Computed values

According to PBE, the HS–Si(μ-S)Si(O)–OCH3 dimer subjected to +1% strain has a ΔE(strain + steric) of 1.21 eV per dimer and an ionisation potential of 4.14 eV.
According to a learned potential, on a structure that the potential relaxed and DFT didn't, cubic Nb2ReAl (Fm-3m, No. 225) has a volume of the MLFF-optimized structure without DFT optimization of 16.29 Å³ per atom, a formation energy from a machine-learning potential on its own relaxed structure without DFT relaxation of -0.153 eV/atom and a ΔE_MLIP vs. competing phases (MLIP-relaxed, not DFT-relaxed) of 204 meV atom⁻¹.
According to HSE06, Sc2PoO2 (I4/mmm) has a computed direct band gap of 1.84 eV.
At the PBE level, ScNbN2 (R-3m) shows an E_form of -1.52 eV/atom.
At the r2SCAN+rVV10 level, monoclinic GdIBr2 (C2/m, No. 12) shows an E_form of -1.92 eV/atom.
According to r2SCAN+rVV10, tetragonal Hf2Ni (I4/mcm, No. 140) has an average volume per atom of 17.5 Å³ per atom. Measurements on Hf2Ni (I4/mcm) find a volume of 17.95 Å³/atom (diffraction).
At the HSE06 level, tetragonal K2PdF4 (potassium tetrafluoropalladate(II)) (I4/mmm, No. 139) shows a computed band-gap energy of 4.47 eV.
At the r2SCAN level, perovskite potassium magnesium hydride shows a computed band-gap energy of 3.18 eV.
According to r2SCAN, orthorhombic NdCoAl2 (Cmcm, No. 63) has a density of 5.69 g cm⁻³, a decomposition energy ΔEd (compound minus competing phases) of 65 meV atom⁻¹ and a density of states at the Fermi level of 0.89 per eV per atom.
According to r2SCAN, cubic SmNi4Sn (F-43m, No. 216) has an average volume per atom of 14.6 Å³ per atom.
At the optB86b-vdW level, hexagonal BaAs4O6S (P6/mmm, No. 191) shows a computed direct band gap of 1.80 eV.
According to r2SCAN+rVV10, trigonal RbK3S4 (P-3m1, No. 164) has an E_form of -1.11 eV/atom.
At the embedded-cluster CASCI(3,5) on r2SCAN orbitals level, Cr³⁺-activated K2LiAlF6 under 7 GPa shows a ²E_g energy level of 1.947 eV, a position of the ⁴T_2g absorption band of 1.974 eV, a Stokes shift of the ⁴T_2 band of 0.327 eV and an energy of the emitted photon of 1.648 eV.
According to r2SCAN+rVV10, the orthorhombic KInCl2 (151) surface (Cmcm, No. 63) has a surface energy σ of 0.23 J/m2.
At the VASP (PBEsol with hybrid band edges) level, CuI, doped with 10^15.1 cm⁻³ Na, grown at 300 °C with anion share 1 shows a log10 of the hole concentration in cm⁻³ of 19.34, a log10(compensating charge concentration [cm^-3]) of 17.39, a log₁₀(solubility/cm⁻³) of 16.84 and a dopant supersaturation of -0.198 eV.
At the r2SCAN level, Si: silicon with 3 Si removed, in charge state −2, structure 5c94c4 shows an energy relative to the initial configuration of -1.44 eV.
According to DD-r2SCANH with spin-orbit coupling, orthorhombic sodium tantalate (Pnma, No. 62) has a DD-r2SCANH minimum direct gap minus fundamental gap of 0.00 eV.
At the rev-vdW-DF2 level, rhombohedral Ba2AuI2 (R-3m, No. 166) shows a density of 5.37 g cm⁻³, a decomposition energy ΔEd (compound minus competing phases) of 180 meV atom⁻¹ and a density of states at the Fermi level of 0.70 per eV per atom.
At the HSE06 level, tetragonal Na2TlCuO2 (I4/mmm, No. 139) shows a computed band-gap energy of 0.74 eV.
At the r2SCAN level, tetragonal Sr2GaTaO6 (strontium gallium tantalate) (I4/m, No. 87) shows a magnetic moment per atom of 0.00 μ_B/atom.
According to PBE, hexagonal BaBeSi (P63/mmc, No. 194) has a density of 4.00 g cm⁻³, a decomposition energy ΔEd (compound minus competing phases) of 134 meV atom⁻¹, a crystal binding energy relative to isolated atoms of 3.56 eV/atom and a density of states at the Fermi level of 0.43 per eV per atom.
At the DFT code (r2SCAN) level, Mg-doped (10^18.1 cm⁻³) InAs alloyed with 47% GaAs and grown at 600 °C with an anion share of 0.55 shows a log10 of the hole concentration in cm⁻³ of 18.07, an acceptor depth of 0.0176 eV and a dopant supersaturation of -0.285 eV.
At the r2SCAN with independent particles and HSE06's gap level, monoclinic Ba5Nb2O10 (C2, No. 5) (gap: HSE06, wavelength: 589, thickness: 500) shows a polarization anisotropy of the absorption onset of 0.12 eV, an α at λ = 589 nm of 0.00 per μm, a photovoltaic efficiency limit for an absorber thickness of 500 nm of 0.0 %, an electronic contribution to the relative permittivity at the independent-particle level of 4.23 and an Abbe no. of 28.1.
At the VASP (PBEsol) level, the (C, W)-codoped Σ3(111) GB of Fe shows a segregation energy E_seg of -0.920 eV per solute, a grain boundary embrittling potency of -0.537 eV per solute and a grain boundary excess volume per unit area of 0.851 Å.
At the r2SCAN+U, scaled to measurement level, orthorhombic LaMgAlS4 (Ama2, No. 40) (ion: Mn2+) shows a Mn²⁺ emission energy (r2SCAN+U) of 1.73 eV.
According to r2SCAN+rVV10, Cu2B3N3I2 (P321) has a decomposition energy ΔEd (compound minus competing phases) of 31 meV atom⁻¹.
According to r2SCAN+rVV10, monoclinic WS3 (tungsten trisulfide) (P21/m, No. 11) has a density of 5.91 g cm⁻³, a decomposition energy ΔEd (compound minus competing phases) of 277 meV atom⁻¹, a crystal binding energy relative to isolated atoms of 4.82 eV/atom and a density of states at the Fermi level of 0.15 per eV per atom.
At the VASP (PBEsol with hybrid band edges) level, boron-doped 4H-SiC with a doping concentration of 10^19.5 cm⁻³, grown at 2200 °C, an anion share of 0.9 and a hydrogen pressure of 10^−1 bar (remark: hydrogen from H2 or its compound with the anion, whichever gives it the lower chemical potential) shows a log10 of the hole concentration in cm⁻³ of 16.82, a log10(compensating charge concentration [cm^-3]) of 17.18 and a dopant supersaturation of -0.115 eV.
At the band alignment in G0W0 (on r2SCAN's bands) level, the tetragonal LiBiO2 (001) surface (P4/nmm, No. 129) shows an IP (G0W0) of 5.01 eV and an electron affinity χ of the lowest-energy surface from G_0W_0 of 3.13 eV.
According to r2SCAN, the (331) surface of TiFeRuSi (F-43m) (no spin) (remark: may be polar) has a surface energy σ of 3.09 J/m2.
At the embedded-cluster CASCI(3,5) on r2SCAN orbitals level, Cr³⁺-activated Cs2KScF6 under 1 GPa shows a ²E_g energy level of 1.971 eV, a Stokes shift of the ⁴T_2 band of 0.350 eV and an energy of the emitted photon of 1.374 eV.
According to r2SCAN+rVV10, triclinic K2Li3YO4 (P-1, No. 2) has an average volume per atom of 13.1 Å³ per atom.